Calculated properties

[r2SCAN] strontium iron hafnium oxide SrFe2HfO6 (R32): largest local spin magnetic moment μ_spin = 4.135 Bohr magnetons
[r2SCAN] molybdenum iron gallium germanide Mo3Fe3GaGe (Pm) (remark: doubtful: it includes the strain energy of another functional's geometry): formation enthalpy = 0.04 eV per atom
[r2SCAN] indium gallium aluminum antimonide InGa2AlSb4 (Pmm2), under an applied pressure of 4 GPa: computed smallest direct gap = 0.934 eV
[LDA] Sn2CSi5 (Cmm2): atomic volume = 20.0 Å3/atom
[PET-OMat-S+D3(BJ) (machine-learned potential)] ordered AlAs0.5Sb0.5 (P3m1), ε_[0001] = +2%, uniaxial: elastic strain energy = 3.510 meV atom⁻¹, stress along the uniaxial loading direction (positive for tension) = 2.181 GPa
[PW91] vacancy-ordered double perovskite cesium hexachloroplumbate(IV), under an applied pressure of 6 GPa: atomic volume = 26.3 Å3/atom [expt.: Cs2PbCl6 (Fm-3m) at ambient pressure: volume 31.39 Å³/atom (diffraction)]
[PBE] intermetallic Co3Fe (Pm-3m) (remark: without LO-TO splitting): highest phonon wavenumber at q = 0 (without LO–TO splitting) = 291 1/cm
[PBE] vanadium disulfide, 2D sheet: average nearest-neighbour interatomic distance = 2.364 Å, thickness t measured between outermost atomic centres = 2.981 Å, a = 3.178 Å, ⟨dNN⟩ (V site, 6-fold coordination) = 2.364 Å
[GFN1-xTB (tight binding)] lead cadmium telluride Pb5CdTe6 (C2/m): atomic volume = 30.1 Å3/atom
[GFN1-xTB (tight binding)] niobium: atomic volume = 19.1 Å3/atom [expt.: volume 17.98 Å³/atom (diffraction)]
[PBE] TaSiC2 (P-4m2): bulk modulus B0 = 194 GPa
[SevenNet-0 (machine-learned potential)] indium gold oxide InAu3O2 (Pmma): formation enthalpy = -0.30 eV per atom
[PBEsol] Sn2GeSeTe2 (P-3m1), (0001) plane strained biaxially by +0.8%: computed energy gap = 0.00 eV
[PBE] indium monosulfide, 2D sheet: VBM depth below vacuum = 6.34 eV
[PBEsol] scandium nitride (Fm-3m), at the lattice parameters of TiN: average nearest-neighbour interatomic distance = 2.102 Å, ⟨dNN⟩ (Sc site, 6-fold coordination) = 2.102 Å
[PBE] In2Sb2Se3Te3, 2D sheet, at the lattice parameters of Bi2Sb2Se3Te3 (remark: doubtful): work function Φ = 5.52 eV